r2SCAN+D4 run on BOF (boron oxyfluoride) [P3m1] finished: magnetic moment per atom = 0.00 μ_B/atom
DFT (r2SCAN) run on CsTiF4 [Imma] finished: cell volume per atom = 19.5 Å3/atom; vs experimental value: CsTiF4 (P4/nmm): volume = 16.91 Å³/atom (diffraction)